Calculated properties

compound  space group  theory  enthalpy of formation [eV atom⁻¹]  measured
Tm4Pt17Al3  P4/mmm, tetragonal  r2SCAN  -1.10  -
LiP3S2  P-3m1, trigonal  r2SCAN  -0.19  -
Sc2Se3  R-3, rhombohedral  r2SCAN  -1.94  -
AcBr2F  P63/mmc, hexagonal  r²SCAN+rVV10  -3.13  -
corundum-type Ti2O3  -  r2SCAN  -3.16  formation enthalpy -1520.9 kJ/mol, or -3.1526 eV/atom (β, 298 K)
Na4ZnPCl3  P4/nmm, tetragonal  r²SCAN+rVV10  -1.59  -
Mg2ZrS4  Cmmm, orthorhombic  LDA  -1.53  -
CaTh2N2H4  Imm2  r2SCAN  -1.14  -
AgIn3  Pm-3m, cubic  r2SCAN  0.05  -
ErCuSi  P63/mmc, hexagonal  r2SCAN  -0.73  -
TlBi2  Cmmm, orthorhombic  PBEsol  -0.03  -
CaHf2S4  P2/m, monoclinic  r2SCAN  -1.93  -
Ca2NiHg  Cmcm, orthorhombic  r2SCAN  -0.29  -
NdAgBi2  P4/nmm, tetragonal  r²SCAN+rVV10  -0.63  -
NaSrP  P4/nmm, tetragonal  r²SCAN+rVV10  -0.97  -
Li2NbOCl4  C2/m, monoclinic  r²SCAN+rVV10  -2.08  -
TlI3  R-3m, rhombohedral  r²SCAN+rVV10  -0.32  -
Pd4Cu3In  P4/mmm, tetragonal  r2SCAN  -0.30  -
Cu2GaAlTe4  I-42m, tetragonal  HSE06  -0.46  -
HfSnO4  Cmmm, orthorhombic  HSE06  -2.64  -
1T-NbSe2  P-3m1  r2SCAN  -0.96  -
LiSrCuO3  Amm2, orthorhombic  r²SCAN+rVV10  -1.80  -
SrGeF4  P4/nmm, tetragonal  r2SCAN  -3.20  -
RbBaNi2H6  Fm-3m  r2SCAN  -0.21  -
InTaO3  R-3, rhombohedral  HSE06  -2.29  -
LiGa  Pm-3m  r2SCAN  -0.26  LiGa (Fd-3m): formation enthalpy -69 kJ/mol (by direct reaction calorimetry)
BaSi2  R3m, rhombohedral  r2SCAN  -0.37  BaSi2 (Pnma): formation enthalpy -36.6 kcal/mol (298 K)
ScHfN2  R-3m, rhombohedral  r2SCAN  -2.11  -
Pb2AcF7  I4/mmm, tetragonal  r²SCAN+rVV10  -3.35  -
MgB4  Pnma  r2SCAN  -0.17  formation enthalpy -25.1 kcal/mol (298 K, high-temperature equilibrium)
KFeSe2  C2/m, monoclinic  r2SCAN  -0.92  -
Sn4As2Te  R-3m  vdW-DF-cx  -0.13  -